Q: What does PET-OMAD-S (machine-learned potential) give for Hg$_{4}$Pb$_{2}$STe$_{5}$ (P3m1)?
A: The cell volume per atom is 36 Å^3/atom.

Q: What does BEEF-vdW give for LiCdAs (R-3m)?
A: The cell volume per atom is 23 Å^3/atom.

Q: What does MACE-MPA-0 (machine-learned potential) give for Al$_{8}$CuTiW$_{2}$ (P312)?
A: The cell volume per atom is 15 Å^3/atom.

Q: What does r2SCAN give for BiRbK$_{2}$F$_{6}$ (R3)?
A: The cell volume per atom is 21 Å^3/atom.

Task: estimate the r²SCAN+SOC result for Zr$_{2}$CN (Pnnm).
Answer: cell volume per atom 13 Å^3/atom

Q: What does PBEsol give for Al$_{3}$PAs$_{2}$ (P3m1)?
A: The cell volume per atom is 22 Å^3/atom.

Task: estimate the PET-MAD-S 1.6 (machine-learned potential) result for barium selenide (R3m).
Answer: cell volume per atom 36 Å^3/atom
In experiments on BaSe (Fm-3m), the volume is 35.94 Å³/atom (diffraction).

Task: estimate the PBEsol result for MoLuO$_{4}$Cl (P$\bar{1}$).
Answer: cell volume per atom 17 Å^3/atom